Simulation summary

[GGA-PBEsol] GeSeS (P4/mbm): density of states N(E) averaged over approximately E_F ± 0.4 eV = 0.156 states/eV per atom
[r²SCAN] Pb3ZrTiRuO9 (Amm2), +2.4% biaxial strain parallel to (100), zero out-of-plane strain: density of states N(E) averaged over approximately E_F ± 0.4 eV = 0.120 states/eV per atom, spin polarization around the Fermi energy = -91.23 %, maximum site-projected spin moment = 1.214 Bohr magnetons, E_strained − E_unstrained = 12.91 meV/atom, average in-plane stress (σ_xx + σ_yy)/2 (tensile > 0) = 5.937 GPa
[SCAN+rVV10] Hf4Ni4BiSb3 (P2_1/m): density of states N(E) averaged over approximately E_F ± 0.4 eV = 0.562 states/eV per atom
[GGA-PBEsol] ZrNbMo2Cr4C4 (I4mm), at 2.5 GPa: density of states N(E) averaged over approximately E_F ± 0.4 eV = 0.617 states/eV per atom
[r²SCAN] B2Al5As4Bi3 (R3m), under an applied pressure of 4 GPa: density of states N(E) averaged over approximately E_F ± 0.4 eV = 0.122 states/eV per atom
[GGA-PBEsol] Hf3Zr2TiCu6 (Cmm2), fixed Hf3Zr2TiAg6 cell: density of states N(E) averaged over approximately E_F ± 0.4 eV = 0.639 states/eV per atom
[LDA (VWN)] Ru2NiCuAl2 (P4mm), under an applied pressure of 20 GPa: density of states N(E) averaged over approximately E_F ± 0.4 eV = 0.781 states/eV per atom
[r²SCAN] USb2 (uranium diantimonide) (P4/nmm): density of states N(E) averaged over approximately E_F ± 0.4 eV = 0.891 states/eV per atom, maximum site-projected spin moment = 2.129 Bohr magnetons [measured: ordered moment 1.9 μB (for U, at a low temperature, by neutron diffraction, on a single crystal)]
[PBEsol+D3(BJ)] Ag3CuBr8 (R-3m): density of states N(E) averaged over approximately E_F ± 0.4 eV = 0.930 states/eV per atom
[HSE] Ta6CrMo5 (Immm), (010) plane strained biaxially by -1.5%: density of states N(E) averaged over approximately E_F ± 0.4 eV = 0.642 states/eV per atom, E_strained − E_unstrained = 8.517 meV/atom, average in-plane stress (σ_xx + σ_yy)/2 (tensile > 0) = -6.124 GPa
[r²SCAN] PbO2 (plumbic oxide) (Pnma), (010) plane strained biaxially by -0.75% (remark: doubtful: the average over energy may be far from the value at the Fermi level itself, and can even change the other way): density of states N(E) averaged over approximately E_F ± 0.4 eV = 0.535 states/eV per atom
[GGA-PBEsol] Pd2AsTe3 (P-3m1): density of states N(E) averaged over approximately E_F ± 0.4 eV = 0.418 states/eV per atom
[GGA-PBEsol] CoFe8Pt3 (P2/m): density of states N(E) averaged over approximately E_F ± 0.4 eV = 1.162 states/eV per atom, spin polarization around the Fermi energy = -24.67 %, G_Hill = 72.78 GPa, modulus of elasticity (Hill average) = 193.8 GPa, maximum site-projected spin moment = 2.660 Bohr magnetons, Poisson's ratio from the Hill-averaged bulk and shear moduli = 0.332
[optB88-vdW] calcium-ferrite-type CaV2O4 (remark: doubtful: the average over energy may be far from the value at the Fermi level itself, and can even change the other way): density of states N(E) averaged over approximately E_F ± 0.4 eV = 0.548 states/eV per atom
[r²SCAN] ordered Cu2Al0.5In0.5S3 (Cm): density of states N(E) averaged over approximately E_F ± 0.4 eV = 0.520 states/eV per atom
[r²SCAN] Al6N3As2Sb (Cm) (remark: doubtful): density of states N(E) averaged over approximately E_F ± 0.4 eV = 0.110 states/eV per atom
[r²SCAN] Fe14CoNi (I4/mmm), +2% biaxial strain in the (001) plane, other dimensions held: density of states N(E) averaged over approximately E_F ± 0.4 eV = 0.570 states/eV per atom, spin polarization around the Fermi energy = -48.61 %, maximum site-projected spin moment = 2.760 Bohr magnetons
[BEEF-vdW] Nb7Co6 mu phase, under an applied pressure of 8 GPa: density of states N(E) averaged over approximately E_F ± 0.4 eV = 1.050 states/eV per atom
[vdW-DF-C09] Ir6SnGe (P4/nbm): density of states N(E) averaged over approximately E_F ± 0.4 eV = 0.703 states/eV per atom
[GGA-PBEsol] VMo2NbS8 (P2/m): density of states N(E) averaged over approximately E_F ± 0.4 eV = 0.645 states/eV per atom
[GGA-PBEsol] CuCdSn4O6 (Pm): density of states N(E) averaged over approximately E_F ± 0.4 eV = 0.158 states/eV per atom, spin polarization around the Fermi energy = 2.54 %, maximum site-projected spin moment = 0.093 Bohr magnetons
[GGA-PBEsol] URuB4 (Cmmm), ε = +3% along [001], all other strain components zero: density of states N(E) averaged over approximately E_F ± 0.4 eV = 0.991 states/eV per atom, E_strained − E_unstrained = 12.26 meV/atom, tension-positive uniaxial stress = 12.73 GPa
[r²SCAN] CaCoIn (Pnma): density of states N(E) averaged over approximately E_F ± 0.4 eV = 0.991 states/eV per atom
[r²SCAN] ordered SrAu5Al0.5Ga0.5 (P-4m2), under uniaxial strain of -2% in the [001] direction: density of states N(E) averaged over approximately E_F ± 0.4 eV = 0.313 states/eV per atom, tension-positive uniaxial stress = -2.973 GPa
[HISS] ordered La4AsSbSe0.5S1.5 (C2/m): density of states N(E) averaged over approximately E_F ± 0.4 eV = 0.324 states/eV per atom
[r²SCAN] HfPd6Al (Amm2): density of states N(E) averaged over approximately E_F ± 0.4 eV = 0.434 states/eV per atom, ΔE relative to the P4/mmm configuration = 10.81 meV/atom
[HSE] Ti12Cu3Ni (I4/mmm), ε = +2% along [110], all other strain components zero: density of states N(E) averaged over approximately E_F ± 0.4 eV = 0.723 states/eV per atom, E_strained − E_unstrained = 3.702 meV/atom, tension-positive uniaxial stress = 3.753 GPa
[r²SCAN] Fe2Pt3Pd7 (C2/m), [010]–[100] shear strain: +5.4%: density of states N(E) averaged over approximately E_F ± 0.4 eV = 0.831 states/eV per atom, spin polarization around the Fermi energy = -28.92 %, maximum site-projected spin moment = 3.483 Bohr magnetons
[GGA-PBEsol] TaW3Si8 (C2/m), [001]–[010] shear strain: +2.4%: density of states N(E) averaged over approximately E_F ± 0.4 eV = 0.215 states/eV per atom, E_strained − E_unstrained = 4.586 meV/atom, shear stress σ_s = 4.450 GPa
[r²SCAN] Fe8Al2Si (C2/m), spins ferromagnetic: density of states N(E) averaged over approximately E_F ± 0.4 eV = 0.641 states/eV per atom, spin polarization around the Fermi energy = -34.92 %, maximum site-projected spin moment = 2.477 Bohr magnetons
[r²SCAN] CuVO3 (Im-3), -3% biaxial strain parallel to (001), zero out-of-plane strain: density of states N(E) averaged over approximately E_F ± 0.4 eV = 0.432 states/eV per atom, average in-plane stress (σ_xx + σ_yy)/2 (tensile > 0) = -20.96 GPa
[optB88-vdW] TiMo3Se7Te (P3m1): density of states N(E) averaged over approximately E_F ± 0.4 eV = 0.211 states/eV per atom